Crystal & Symmetry & System & Functional & Remark & Result & experiment \\
\hline
CaMnAsBi & I-4m2 & Ni substituting for Mn, under +3% of biaxial strain in the (001) plane (on the ordered crystal's own axes), 1 in 10 & HSE06 & doubtful: the k-mesh, or the interpolation on it, may be too coarse & net spin moment of the cell 3 μB & - \\
rhombohedral AuAg & R-3m, rhombohedral & (10-10) face, d$_{slab}$ = 5.9 Å & EAM (force field) & - & surface energy 1.09 J/m2 & - \\
hexagonal TiNb$_{2}$MoN$_{4}$ & P-6m2, hexagonal & (11-20) face, d$_{slab}$ = 4.4 Å & PBE & - & surface energy 2.37 J/m2 & - \\
hexagonal TaWCo$_{6}$ & P-6m2, hexagonal & $\mathrm{Ni_{Co}}$ center (site 2 of 2), 16.7% Ni-doped, under +0.75% (0001) epitaxial strain & LDA & - & density of states within about 0.4 eV of the Fermi level 0.849 states/eV per atom & - \\
cubic TiCo$_{2}$Hg & Fm-3m, cubic & (110) face, d$_{slab}$ = 4.3 Å & PET-OMat-S (machine-learned potential) & - & surface energy 1.31 J/m2 & - \\
hexagonal BiTaN$_{2}$S & P-6m2, hexagonal & - & r2SCAN & - & lattice constant a 3.587 Å; lattice constant c 14.02 Å & - \\
sulvanite-type copper tantalum selenide & - & - & PBE & - & lattice constant a 5.742 Å & a = 5.661 Å (single crystal, 298 K, single-crystal X-ray diffraction) \\
MnP-type nickel monosilicide & - & $\mathrm{Ge_{Si}}$ center, sublattice concentration 1/16 & PBE & - & density of states within about 0.4 eV of the Fermi level 0.292 states/eV per atom & - \\
Hf2Ti2NbC4N & Imm2 & - & PBEsol & - & volume 11.0 Å³/atom & - \\
tetragonal MnFe$_{2}$Co$_{6}$Si$_{3}$ & I4/mmm, tetragonal & neutral $\mathrm{Mn_{Co}}$ center (next to 2 Fe, 2 Mn and 4 Si), 24-atom supercell & PBE & - & density of states within about 0.4 eV of the Fermi level 0.563 states/eV per atom; spin polarisation near the Fermi level -3.59 %; net spin moment of the cell 31.26 μB; largest spin moment on one atom 2.941 μB & - \\
zincblende cadmium(II) selenide & F-43m, cubic & - & PBEsol & - & theoretical band gap 0.48 eV & band gap 1.7 eV (zincblende, 300 K) \\
rhombohedral CsRbPtCl$_{3}$Br$_{3}$ & R3m, rhombohedral & - & r²SCAN+D3(BJ) & - & mean electron mass 0.81 m_e & - \\
Ba2HgZnO4 & P4/mmm & neutral O vacancy (6-fold site), under +2% of biaxial strain in the (001) plane (on the ordered crystal's own axes), 32-atom cell & PBE & - & mean outward shift of the defect site's first shell of neighbours 0.096 Å; largest shift of a host atom 0.260 Å & - \\
rhombohedral Hf$_{2}$CoCuGe$_{2}$ & R3m, rhombohedral & (11-20) face, d$_{slab}$ = 6.2 Å & PBEsol & - & surface energy 2.23 J/m2 & - \\
rhombohedral Y$_{2}$Al$_{3}$In$_{3}$N$_{8}$ & R-3m, rhombohedral & - & PBE & doubtful: it includes the strain energy of another functional's geometry & energy of mixing from YIn3N4 and YAl3N4 in the R-3m structure 73.42 meV/atom & - \\
TiSiO4 & Cmmm & (010) surface, 9.5 Å film & PBEsol+U & - & electron affinity 6.24 eV & - \\
orthorhombic TiNb$_{2}$MoSi$_{8}$ & C222, orthorhombic & $\mathrm{Ge_{Si}}$ center (next to 1 Mo, 3 Nb, 9 Si and 1 Ti), sublattice concentration 1/16 & r2SCAN & - & density of states within about 0.4 eV of the Fermi level 0.344 states/eV per atom & - \\
WMoSi4 & Cmmm & (100) surface, 6.8 Å film & r2SCAN & - & theoretical band gap 0.00 eV & - \\
cubic ZnIn2S4 & Fd-3m & neutral Li interstitial, 28-atom cell & RPBE & - & theoretical widest gap near the Fermi level 1.151 eV; theoretical gap between filled and empty levels 0.000 eV & undoped ZnIn2S4 (Fd-3m): band gap 2.0 eV (powder, UV-vis absorption edge) \\
rocksalt lutetium monobismuthide & - & (001) face, d$_{slab}$ = 15.3 Å & optB86b-vdW & - & theoretical band gap 0.00 eV & bulk LuBi (Fm-3m): band gap 0 eV (metallic, no gap) \\
CoCuAl & F-43m & Pb substituting for Al, 1 in 8 & PBE & - & density of states within about 0.4 eV of the Fermi level 1.119 states/eV per atom; spin polarisation near the Fermi level -47.09 %; largest spin moment on one atom 0.816 μB & - \\
hexagonal MgZnO$_{2}$ & P-6m2, hexagonal & - & HSE06@PBE & - & theoretical smallest direct gap 3.685 eV & MgZnO2 (alloy, P63mc): band gap 4.5 eV (film) \\
hexagonal NbWS$_{2}$Se$_{2}$ & P-6m2, hexagonal & - & PBE+D3(BJ) & - & energy of formation -0.87 eV/atom & - \\
rhombohedral TiSiC$_{2}$ & R3m, rhombohedral & - & PBEsol & - & lattice constant a 3.173 Å; lattice constant c 16.00 Å & - \\
γ-indium(II) selenide & - & two-dimensional structure, N = 3 layers & r²SCAN+rVV10 & - & electron affinity 4.61 eV & InSe (layered, R3m): electron affinity 4.45 eV (few layers) \\
PbZrS3 & Pnma & (010) surface, 5.6 Å film & LDA & - & electron affinity 4.22 eV & - \\
trigonal MgZnTe$_{2}$ & P3m1, trigonal & - & PBEsol & - & energy of formation -0.59 eV/atom & - \\
molybdenum diboride & - & (11-20)-cut slab, about 11 Å thick, with niobium in place of the outermost molybdenum & rev-vdW-DF2 & - & density of states within about 0.2 eV of the Fermi level 0.440 states/eV per atom & - \\
In2O3 & C2/m & (110) surface, 12.7 Å film & PBE+D4 & - & theoretical band gap 0.99 eV & bulk In2O3 (bixbyite, Ia-3): band gap 2.9 eV (direct) \\
Si2CGe & R3m & neutral Si-on-Ge antisite, 28-atom cell & PBE+D3 & - & density of states within about 0.4 eV of the Fermi level 0.209 states/eV per atom & - \\
monoclinic zirconium titanate & P2/c, monoclinic & (001) face, d$_{slab}$ = 10.2 Å & PBEsol & - & electron affinity 3.86 eV & - \\
trigonal GaAlN$_{2}$ & P3m1, trigonal & $\mathrm{O_{N}}$ center (next to 1 Al and 3 Ga), sublattice concentration 1/18 & r2SCAN & doubtful: it includes the strain energy of another functional's geometry & substitution energy -0.16 eV & - \\